Computed values

Compound & Space group & Case & Functional & Remark & Result & observed \\
\hline
Lu5Ru4In & P4/mmm & - & r2SCAN meta-GGA & - & mean atomic volume 19.5 Å³ per atom & - \\
orthorhombic TiCoPtAl & Pmma, no. 51 & - & EAM (force field) & without LO-TO splitting & ω$_{max}$(Γ) 333 cm^-1 & - \\
Ta3WSe6 & R3 & - & r2SCAN meta-GGA & doubtful: it includes the strain energy of another functional's geometry & ΔH$_f$ -0.51 eV per atom & - \\
orthorhombic GaAlSe$_3$ & Cmc2$_1$, no. 36 & - & rev-vdW-DF2 & - & hole effective mass (harmonic mean over directions) 0.492 m0 & - \\
monoclinic Fe$_3$CoPt$_4$ & C2/m, no. 12 & - & optPBE-vdW & doubtful: it includes the strain energy of another functional's geometry & ΔH$_f$ -0.17 eV per atom & - \\
Ca4MgIn3 & R-3m & - & rev-vdW-DF2 & - & N(E) within ~0.2 eV of E$_F$ 0.485 states/eV per atom & - \\
orthorhombic TiTa$_2$Ge$_6$ & C222, no. 21 & uniaxial strain ε = +1.6% along [001] & BEEF-vdW & - & N(E) within ~0.2 eV of E$_F$ 0.301 states/eV per atom; uniaxial stress (+ tensile, − compressive) 5.069 GPa & - \\
NaSrCoH6 & F-43m & - & TASK & - & theoretical E$_g$ 2.82 eV & - \\
GaSbO4 & C2/m & - & r2SCAN meta-GGA & - & m$_e$* 0.25 m0 & - \\
rhombohedral In$_2$Al$_3$P$_5$ & R3m, no. 160 & - & r2SCAN meta-GGA & - & a 3.987 Å; lattice parameter c 48.99 Å; density ρ 3.437 g/cm^3; average nearest-neighbour interatomic distance 2.410 Å; shortest P–X distance (X in the first shell) 2.353 Å; maximum first-shell P–neighbour separation r$_{max}$ 2.558 Å & - \\
KBe2BO3H2 & R32 & - & r2SCAN meta-GGA & - & ΔH$_f$ -1.90 eV per atom & - \\
rhombohedral Rh$_4$PtSi$_2$ & R$\bar{3}$m, no. 166 & - & HSE06 hybrid DFT & - & mean atomic volume 14.1 Å³ per atom & - \\
tetragonal Mn$_4$Co$_2$SiGe & P$\bar{4}$m2, no. 115 & - & DFT-LDA & - & net magnetization 0.75 μB/atom & - \\
triclinic BaBiO$_3$ & P$\bar{1}$, no. 2 & - & MACE-MPA-0 (machine-learned potential) & - & mean atomic volume 17.2 Å³ per atom & BaBiO3 (C2/m): volume 16.35 Å³/atom (diffraction) \\
orthorhombic Pb$_3$SnSe$_3$Te & Amm2, no. 38 & (001) biaxial strain, ε = -3% & WC & - & strain energy E$_s$ 18.13 meV atom⁻¹; avg. in-plane stress (+ = tension) -3.349 GPa & - \\
Rb3TaSe4 & I-43m & - & PET-OMat-S (machine-learned potential) & - & ΔH$_f$ -1.12 eV per atom & - \\